First-principles data

[r²SCAN] weberite-type La3NbO7 in Pnma, #62: static relative permittivity = 32
[SCAN] Pb2HgSnTeSe3 in Pm, #6, P = 1.5 GPa: electronic density of states near the Fermi level (within about 0.2 eV) = 0.153 states/eV per atom
[LDA] Cd3ZnS3Se in R3m, #160: electronic density of states near the Fermi level (within about 0.2 eV) = 0.144 states/eV per atom
[r²SCAN] NbTaW4CN5 in Pm, #6: average nearest-neighbor distance at the 6-coordinate Ta site = 2.201 Å
[rev-vdW-DF2] HgB2C8N8 in P-3m1, on the lattice of ZnB2C8N8: Hill shear modulus = 5.18 GPa, E_Hill = 14.67 GPa, elastic stiffness c11 = 33.90 GPa, elastic stiffness c12 = 24.72 GPa, elastic stiffness c13 = 25.15 GPa
[HISS] RuAuF6 in R-3m, #166: theoretical band gap = 2.6 eV
[B3LYP] NaIn3Sb2Te2 in P-4m2: theoretical direct gap E_g,dir = 1.138 eV
[HSE06+D3] C14H4S12 in P-1, at 6 GPa: volume = 12 Å3/atom [experiment: C14H4S12 (P-1) at ambient pressure: volume 15.67 Å³/atom (292 K, diffraction)]
[PET-OMat-S (machine-learned potential)] VSi7C8 in P3m1: Hill shear modulus = 142.9 GPa, E_Hill = 348.1 GPa, elastic stiffness c11 = 436.9 GPa, elastic stiffness c12 = 106.5 GPa, elastic stiffness c13 = 72.34 GPa, elastic stiffness c33 = 474.3 GPa
[HSE06] Cs2K2HfSe4 in C222, #21: theoretical band gap = 3.2 eV
[HSE06] Pd6NiBi in P4/mmm, #123, +2% axial strain along [001] at fixed cross-section: magnetic moment per atom = 0.3 Bohr magnetons per atom
[PBEsol] Fe5Ge in P4/mmm, #123 (remark: doubtful: it relaxed to a cell whose proportions differ from the given one's by over 8%): shear sound speed (polycrystalline) = 3.166 km s⁻¹, θ_D from the mean sound velocity = 471.4 K